crystal, space group, case, method, remark, result, lab value
rock-salt NbC, "Fm-3m, #225", -, DFT-r2SCAN, -, N(E) within ~0.2 eV of EF 0.352 states/eV per atom; ⟨vF⟩ 8.441 10⁵ m/s, -
trigonal Nb2Co, "P-3m1, #164", "-3% biaxial strain in (0001), no Poisson relaxation", DFT-PBEsol, -, average nearest-neighbour interatomic distance 2.617 angstrom; shortest Nb nearest-neighbour distance 2.612 angstrom; longest Nb bond length in the first coordination shell 3.104 angstrom, -
Mn2AlB2 MAB phase, Cmmm, "+2.4% biaxial strain in the (001) plane, other dimensions held", TASK, -, N(E) within ~0.2 eV of EF 0.436 states/eV per atom; near-EF spin polarization -51.59 %; maximum local spin moment 2.745 Bohr magnetons, "unstrained Mn2AlB2 (Cmmm): ordered moment 0.71 μB (for Mn, 1.6 K, neutron powder diffraction)"
monoclinic SnWS2Se2, "Pm, #6", at p = 4 GPa, r²SCAN+rVV10, -, a 5.479 angstrom; unit cell dimension b 3.473 angstrom; cell length c 6.609 angstrom; D_calc 6.934 g/cm³; average nearest-neighbour interatomic distance 2.463 angstrom; average distance from the W site to its 6 nearest neighbors 2.468 angstrom, -
Y3Cd2Al7, R-3m, -, DFT-HSE06, -, computed bandgap energy 0.00 eV, -
Ta3W13, Amm2, "+2% uniaxial strain along [010], other dimensions held", PET-MAD-S 1.6 (machine-learned potential), -, E(ε) − E(0) 7.215 meV per atom; stress along the uniaxial loading direction (positive for tension) 6.945 GPa, -
tetragonal AgCdSbS4, "I-4, #82", -, EV93, -, computed bandgap energy 1.56 eV, -
tetragonal Lu4CuIn3, "P4/mmm, #123", +0.8% isotropic strain within the (001) plane, DFT-r2SCAN, doubtful, N(E) within ~0.2 eV of EF 0.594 states/eV per atom; E(ε) − E(0) 0.542 meV per atom, -